DFT (LDA) gives germanium a longitudinal sound velocity vl (polycrystalline) of 5.167 km s⁻¹, a S-wave velocity of the polycrystalline material of 3.175 km s⁻¹ and an elastic Debye temperature θD of 373.2 K. Experiment gives it a longitudinal speed of sound of 5400 m/s, or 5.4 km/s (low frequency), a transverse speed of sound of 3.207 km/s (cubic, 0 K) and a Debye temperature of 370 K (diamond structure, approximate value).

EAM (force field) predicts that Pt in Fm-3m has a longitudinal sound velocity vl (polycrystalline) of 3.776 km s⁻¹, a S-wave velocity of the polycrystalline material of 1.444 km s⁻¹ and an elastic Debye temperature θD of 194.7 K. Experimentally, it has a longitudinal speed of sound of 3900 m/s, or 3.9 km/s (298 K), a transverse speed of sound of 1730 m/s (293 K) and a Debye temperature of 225 K.

PET-MAD-S 1.6 (machine-learned potential) predicts that B2 thallous bromide has a longitudinal sound velocity vl (polycrystalline) of 2.063 km s⁻¹, a S-wave velocity of the polycrystalline material of 1.046 km s⁻¹ and an elastic Debye temperature θD of 109.7 K. In the lab, TlBr (Pm-3m) shows a longitudinal speed of sound of 2.133 km/s (CsCl type, single crystal, 293 K, Hill average of single-crystal constants, ultrasonic pulse), a transverse speed of sound of 1.096 km/s (CsCl type, single crystal, 298 K, Hill average of single-crystal constants, ultrasonic pulse) and a Debye temperature of 116 K (cubic, single crystal).

DFT-PBE predicts that L12 MnZn3 in Pm-3m (on the lattice of VZn3) (remark: doubtful) has a longitudinal sound velocity vl (polycrystalline) of 4.452 km s⁻¹, a S-wave velocity of the polycrystalline material of 2.470 km s⁻¹ and an elastic Debye temperature θD of 340.6 K.

SevenNet-0+D3(BJ) (machine-learned potential) gives TiNiSi in #216 a longitudinal sound velocity vl (polycrystalline) of 6.414 km s⁻¹, a S-wave velocity of the polycrystalline material of 2.839 km s⁻¹ and an elastic Debye temperature θD of 396.1 K.

DFT-PBEsol gives hafnium mononitride in #194 a longitudinal sound velocity vl (polycrystalline) of 5.803 km s⁻¹, a S-wave velocity of the polycrystalline material of 3.247 km s⁻¹ and an elastic Debye temperature θD of 473.0 K. In the lab, HfN (B1, Fm-3m) shows a Debye temperature of 421 K (calorimetric, computed per mole of metal atoms, not per mole of all atoms, low-temperature specific heat).

CHGNet 0.3.0 (machine-learned potential) predicts that L12 AuAg3 in Pm-3m (on the lattice of MgAg3) has a longitudinal sound velocity vl (polycrystalline) of 2.916 km s⁻¹, a S-wave velocity of the polycrystalline material of 1.189 km s⁻¹ and an elastic Debye temperature θD of 152.5 K.

PET-MAD-S 1.6 (machine-learned potential) predicts that rock-salt barium monoxide has a longitudinal sound velocity vl (polycrystalline) of 4.629 km s⁻¹, a S-wave velocity of the polycrystalline material of 2.615 km s⁻¹ and an elastic Debye temperature θD of 312.6 K. When BaO (Fm-3m) is measured, the longitudinal speed of sound is 4.523 km/s (rock salt, 298 K, adiabatic, Hill average of single-crystal constants, ultrasonic pulse), the transverse speed of sound is 2.43 km/s (rock salt, 298 K, adiabatic, Hill average of single-crystal constants, ultrasonic pulse) and the Debye temperature is 370 K (rock salt, calorimetric, from very high temperature heat capacity).

SevenNet-l3i5 (machine-learned potential) gives α-chromium metal a longitudinal sound velocity vl (polycrystalline) of 7.084 km s⁻¹, a S-wave velocity of the polycrystalline material of 3.434 km s⁻¹ and an elastic Debye temperature θD of 507.4 K. In experiments on it, the longitudinal speed of sound is 6.608 km/s (polycrystal, 293 K), the transverse speed of sound is 3980 m/s (A2 (bcc), 323 K) and the Debye temperature is 630 K (low-temperature value).

DFT-PBEsol gives germanium(II) sulfide in #225 (using the GeSe cell parameters) a longitudinal sound velocity vl (polycrystalline) of 4.906 km s⁻¹, a S-wave velocity of the polycrystalline material of 3.172 km s⁻¹ and an elastic Debye temperature θD of 372.6 K.

PET-OMat-S (machine-learned potential) gives Zr3VC4 in #221 (using the Zr3TaC4 cell parameters) a longitudinal sound velocity vl (polycrystalline) of 7.985 km s⁻¹, a S-wave velocity of the polycrystalline material of 4.873 km s⁻¹ and an elastic Debye temperature θD of 690.2 K.

SevenNet-0 (machine-learned potential) predicts that titanium mononitride (using the HfN cell parameters) has a longitudinal sound velocity vl (polycrystalline) of 6.487 km s⁻¹, a S-wave velocity of the polycrystalline material of 3.776 km s⁻¹ and an elastic Debye temperature θD of 549.7 K. As measured, unstrained TiN (Fm-3m) has a longitudinal speed of sound of 9.4 km/s (Brillouin scattering), a transverse speed of sound of 5.72 km/s (Brillouin scattering) and a Debye temperature of 650 K.

PET-MAD-S 1.6 (machine-learned potential) predicts that B1 carborundum has a longitudinal sound velocity vl (polycrystalline) of 12.04 km s⁻¹, a S-wave velocity of the polycrystalline material of 7.875 km s⁻¹ and an elastic Debye temperature θD of 1274 K. Experimentally, SiC (3-layer polytype, F-43m) has a Debye temperature of 1110 K (calorimetric, T→0 limit from published cryogenic heat capacities). Experimentally, SiC (phase not stated) has a longitudinal speed of sound of 12 km/s (ceramic, 298 K, hot-pressed) and a transverse speed of sound of 7.49 km/s.

PET-OMat-S (machine-learned potential) gives Pd3Al7 in #229 a longitudinal sound velocity vl (polycrystalline) of 5.737 km s⁻¹, a S-wave velocity of the polycrystalline material of 2.878 km s⁻¹ and an elastic Debye temperature θD of 374.3 K.

RPBE gives Sc3GaC in #221 a longitudinal sound velocity vl (polycrystalline) of 7.235 km s⁻¹, a S-wave velocity of the polycrystalline material of 4.603 km s⁻¹ and an elastic Debye temperature θD of 569.7 K.

DFT-r2SCAN gives ReGe2 in #139 a longitudinal sound velocity vl (polycrystalline) of 5.040 km s⁻¹, a S-wave velocity of the polycrystalline material of 2.786 km s⁻¹ and an elastic Debye temperature θD of 376.2 K.